First-principles data

PET-MAD-S 1.6 (machine-learned potential) predicts that W2NbTa (P2/m) (under uniaxial strain of -2% in the [100] direction) has a volume per atom of 16.7 Å^3/atom.

CHGNet 0.3.0 (machine-learned potential) gives Ba (P63/mmc) (remark: without LO-TO splitting) a highest Γ-point phonon frequency of 62 1/cm.

r²SCAN gives Mn2Fe2CoNi3 (P4mm) (at 20 GPa) (remark: doubtful) a spin polarization near the Fermi level of -44.25 %.

MACE-MPA-0 (machine-learned potential) predicts that Cd3HgSTe3 (Imm2) has a transverse elastic wave velocity in the polycrystal of 1.481 km s⁻¹ and a Debye temperature Θ_D from the average sound velocity of 153.1 K.

GGA-PBE gives Al2ScLaO6 (P-3m1) (remark: without LO-TO splitting) a highest Γ-point phonon frequency of 821 1/cm.

LDA gives WMoO5 (Amm2) a formation energy from the elements of -2.42 eV atom⁻¹.

GGA-PBEsol gives BaSrZr2O6 (Pmm2) an electron band mass of 0.57 m_e.

LDA gives delafossite CoPdO2 ((0001)-plane biaxial strain: +2%) a theoretical E_g of 0.00 eV. Experiment gives unstrained CoPdO2 (delafossite, R-3m) a band gap of 0 eV (metallic, no gap).

GGA-PBEsol predicts that AlIn2N3 (P3m1) has a volume per atom of 13.8 Å^3/atom.

MACE-MPA-0 (machine-learned potential) gives Ni7PdSi8 (Cm) a volume per atom of 12.4 Å^3/atom.

GGA-PBEsol gives Sc3In2N5 (Immm) (remark: doubtful) an electron band mass of 0.46 m_e.

GGA-PBEsol predicts that MoLiCsO4 (Cm) (remark: doubtful) has an electron band mass of 3.07 m_e.

SevenNet-l3i5 (machine-learned potential) gives HgK4P2 (R-3m) a volume per atom of 36.6 Å^3/atom. Measurements on HgK4P2 (R-3m) find a volume of 35.78 Å³/atom (diffraction).

GGA-PBEsol predicts that rock-salt ZnO (Fm-3m) has an average high-frequency dielectric constant of 5.420, a n_avg (long-wavelength limit, mean over directions) of 2.328 and a linear birefringence (e-ray index minus o-ray index) of 0.000. Measurements on ZnO (hexagonal, P63mc) find a refractive index of 2.02 (anisotropic). Measurements on ZnO (wurtzite, P63mc) find an electronic permittivity of 3.7 (298 K). Measurements on ZnO (zincite, P63mc) find a size of the birefringence of 0.016 (at 589 nm, natural crystal, 99.63% ZnO).

GGA-PBEsol gives a sheet of BiSbTe3 (+1.6% biaxial strain in its plane) a valence band maximum below the vacuum level of 5.21 eV.

GGA-PBEsol predicts that ZnCa3F8 (Cmmm) has a formation energy from the elements of -3.49 eV atom⁻¹.

GFN1-xTB (tight binding) predicts that AlInPAs (R3m) ((0001)-plane biaxial strain: +2%) has a strain-induced change in total energy of 6.632 meV/atom and an average in-plane stress (σ_xx + σ_yy)/2 (tensile > 0) of 2.206 GPa.

WC predicts that BaPbSn2O6 (P4/mmm) (+1% uniaxial strain along [001], other dimensions held) (remark: doubtful) has a hole effective mass (harmonic mean over directions) of 1.512 m_e.

GGA-PBEsol gives SnHf2SiO8 (Pmmn) a D_calc of 7.872 g/cm3, a mean NN distance of 1.913 Å, a lattice constant a of 6.546 Å, a b-axis length of 6.596 Å and a c of 6.172 Å.

GGA-PBE predicts that an ultrathin sheet of WS2 has an electron affinity of 3.78 eV.

GGA-PBEsol predicts that SnGe3O8 (C2/m) (under uniaxial strain of +1% in the [001] direction) has a theoretical direct band gap of 1.540 eV.

LDA gives HfZrSiGe (Pm) a DOS within ~0.2 eV of E_F of 0.312 states/eV per atom.

PBE+D4 gives AlGa3InSb5 (Imm2) (+2.4% equibiaxial strain in (001), other strain components zero) an average in-plane stress (σ_xx + σ_yy)/2 (tensile > 0) of 2.311 GPa.

GGA-PBEsol gives AgCrTiS4 (P2/m) (on the lattice of AgCrHfS4) a total magnetic moment per atom of 0.43 μ_B/atom.